crystal, symmetry, case, method, remark, result, expt.
Cr3MoBa4O12, I4/mmm, -, r²SCAN, -, max. atomic spin moment ms 2.710 μB, -
Ir3Hf, Pm-3m, -, LDA, -, density of states within about 0.2 eV of the Fermi energy 0.703 states/eV per atom; avg. Fermi velocity vF 4.992 10⁵ m/s, -
face-centered cubic Co, -, -, PBE, -, second-order elastic constant C12 170.5 GPa; second-order elastic constant C44 144.5 GPa; max. atomic spin moment ms 1.738 μB, "C12 = 160 GPa (298 K), C44 = 92 GPa (298 K); Co (cubic close-packed (fcc), nanocrystalline, Fm-3m): ordered moment = 1.8 μB (film, 21.6 nm, for Co, 300 K, SQUID magnetometry)"
Sn2ZrTiO6, Pmm2, +2% uniaxial strain along [001], LDA, -, conduction-band effective mass 0.34 m0, -
double perovskite MoFeBa2O6, Fm-3m, +1.5% uniaxial strain along [111], PBEsol, -, density of states within about 0.2 eV of the Fermi energy 0.195 states/eV per atom; spin polarization near EF -100 %; max. atomic spin moment ms 3.693 μB; E(ε) − E(0) 1.964 meV per atom; longitudinal stress in uniaxial tension (+) or compression (−) 3.403 GPa, "unstrained MoFeBa2O6 (Fm-3m): ordered moment = 4.1 μB (for Fe, 10 K, neutron powder diffraction)"
WN, P63mc, -, revPBE, "doubtful: the average over energy may be far from the value at the Fermi level itself, and can even change the other way", density of states within about 0.4 eV of the Fermi energy 0.381 states/eV per atom, -
MgBe3S2Se2, R3m, -, PET-OMat-S (machine-learned potential), without LO-TO splitting, highest optical phonon frequency at Γ 604 cm^-1, -
thortveitite-type Mg2P2O7, -, -0.8% biaxial strain in the (001) plane, PBEsol, -, E(ε) − E(0) 0.965 meV per atom; mean in-plane stress (negative in compression) -1.520 GPa, -
MoWSe2Te2, Imm2, +1% uniaxial strain along [001], PBE+D3(BJ), -, direction-averaged hole mass mh (harmonic mean) 1.230 m0; E(ε) − E(0) 0.965 meV per atom; longitudinal stress in uniaxial tension (+) or compression (−) 1.462 GPa, -
Co2NiSiGe, P-6m2, -1.5% biaxial strain in the (0001) plane, PBE, -, out-of-plane strain normal to (0001) 1.002 %, -
Al2MgSe4, -, ultrathin sheet, WC, -, E_vac − E_CBM 3.63 eV, -
Al6NbTi, Cmmm, -, r²SCAN, without LO-TO splitting, highest optical phonon frequency at Γ 390 cm^-1, -
LiZnN, F-43m, -, PBE+D3, -, atomic volume 9.6 Å³/atom, volume = 9.67 Å³/atom (diffraction)
In3GaO6, R3, +0.8% biaxial strain in the (10-10) plane, PBEsol, -, atomic volume 12.1 Å³/atom, -
PdZrSe4, P2/m, +2.4% uniaxial strain along [001], rev-vdW-DF2, -, cell parameter a 5.809 Å; b lattice parameter 3.760 Å; lattice constant c 6.264 Å; crystallographic density Dx 6.233 g/cm^3; mean nearest-neighbour distance 2.601 Å; minimum first-shell coordination distance d_min of Se 2.554 Å, -
FeBr2, -, "sheet, +3% biaxial strain in its plane", LDA (VWN), -, density of states within about 0.2 eV of the Fermi energy 1.128 states/eV per atom; spin polarization near EF -100 %; max. atomic spin moment ms 3.445 μB, -